Simulation summary

Calculations on CaCu4Sb2 (R-3m) with HSE06 (remark: without LO-TO splitting) yield a highest-frequency Γ mode without LO–TO splitting of 189 cm-1. Calculations on cubic ZrMnF6 (biaxially strained by -0.5% in the (001) plane) with PBE0 (remark: without LO-TO splitting) yield a highest-frequency Γ mode without LO–TO splitting of 651 cm-1. Calculations on In4ZnN4S (R3m) (biaxially strained by -1% in the (0001) plane) with PET-OMAD-S (machine-learned potential) (remark: without LO-TO splitting) yield a highest-frequency Γ mode without LO–TO splitting of 590 cm-1. Calculations on Nb3Ta3As3Sb2P (C2) (biaxially strained by -1.5% in the (001) plane) with PET-MAD-S 1.6+D3(BJ) (machine-learned potential) (remark: without LO-TO splitting) yield a highest-frequency Γ mode without LO–TO splitting of 351 cm-1. With PBEsol, we obtain for ordered MgS0.5Se0.5 (P-4m2) (remark: without LO-TO splitting) a highest-frequency Γ mode without LO–TO splitting of 326 cm-1. With PET-OMat-S (machine-learned potential), we obtain for NiIr2La2 (Immm) (biaxially strained by +4.5% in the (001) plane) (remark: without LO-TO splitting) a highest-frequency Γ mode without LO–TO splitting of 167 cm-1. Calculations on elpasolite BiAgCs2Br6 with PBEsol (remark: without LO-TO splitting) yield a highest-frequency Γ mode without LO–TO splitting of 175 cm-1. Measurements on it find a highest zone-centre phonon of 177 cm⁻¹ (by Raman spectroscopy, on a single crystal). Calculations on B2CS (I-42d) with PBEsol (remark: without LO-TO splitting) yield a highest-frequency Γ mode without LO–TO splitting of 1019 cm-1. Calculations on Ti3Co2In3 (P-62m) (on the lattice of Zr3Co2In3) with PBEsol (remark: without LO-TO splitting) yield a highest-frequency Γ mode without LO–TO splitting of 221 cm-1. Calculations on Sr2P2O7 (C2/m) (+2.25% shear strain between [001] and [010]) with r2SCAN+D4 (remark: without LO-TO splitting) yield a highest-frequency Γ mode without LO–TO splitting of 1108 cm-1. With PET-OMat-S (machine-learned potential), we obtain for SnAu2Sb (R-3m) (biaxially strained by -1.5% in the (11-20) plane) (remark: without LO-TO splitting) a highest-frequency Γ mode without LO–TO splitting of 125 cm-1. Calculations on ordered MgS0.5Te0.5 (R-3m) with PET-OMAD-S (machine-learned potential) (remark: without LO-TO splitting) yield a highest-frequency Γ mode without LO–TO splitting of 316 cm-1. Calculations on RhPtYLa (Amm2) with PBEsol (remark: without LO-TO splitting) yield a highest-frequency Γ mode without LO–TO splitting of 148 cm-1. With PET-OMAD-S (machine-learned potential), we obtain for ZrSnCl6 (R-3) (remark: without LO-TO splitting) a highest-frequency Γ mode without LO–TO splitting of 316 cm-1. Calculations on Au3Mg2Ca (P4/mmm) with r²SCAN (remark: without LO-TO splitting) yield a highest-frequency Γ mode without LO–TO splitting of 245 cm-1. With PBEsol, we obtain for GaZr2Sb3 (P-4m2) (under +1.2% shear between [100] and [001]) (remark: without LO-TO splitting) a highest-frequency Γ mode without LO–TO splitting of 206 cm-1. With PBEsol, we obtain for BiYK2S4 (P2/m) (+0.75% [100] uniaxial strain) (remark: without LO-TO splitting) a highest-frequency Γ mode without LO–TO splitting of 262 cm-1. With PBEsol, we obtain for Al2YSc2N5 (R3m) (biaxially strained by +3% in the (0001) plane) (remark: without LO-TO splitting) a highest-frequency Γ mode without LO–TO splitting of 659 cm-1. With HSE06, we obtain for Ta2HfC2 (Immm) (remark: without LO-TO splitting) a highest-frequency Γ mode without LO–TO splitting of 667 cm-1. With r²SCAN, we obtain for ordered Ga0.4Al0.6P0.6Sb0.4 (R3m) (remark: without LO-TO splitting) a highest-frequency Γ mode without LO–TO splitting of 440 cm-1. With PBEsol, we obtain for chalcopyrite MgSiN2 (I-42d) (+1.5% uniaxial strain along [110]) (remark: without LO-TO splitting) a highest-frequency Γ mode without LO–TO splitting of 863 cm-1. Experimentally, unstrained MgSiN2 (wurtzite-derived orthorhombic, Pna21) has a highest zone-centre phonon of 1026 cm⁻¹ (powder, Raman). With PBEsol, we obtain for Ti2NbC2Si (P63mc) (remark: without LO-TO splitting) a highest-frequency Γ mode without LO–TO splitting of 681 cm-1. With PBEsol, we obtain for huanzalaite (WMgO4) (biaxially strained by +2% in the (001) plane) (remark: without LO-TO splitting) a highest-frequency Γ mode without LO–TO splitting of 885 cm-1. When unstrained WMgO4 (wolframite, P2/c) is measured, the highest zone-centre phonon is 916.8 cm⁻¹ (single crystal, Raman scattering). With r2SCAN+D3(BJ)-ATM, we obtain for ordered Mg0.5Cd0.5SnP2 (I-4) (remark: without LO-TO splitting) a highest-frequency Γ mode without LO–TO splitting of 370 cm-1.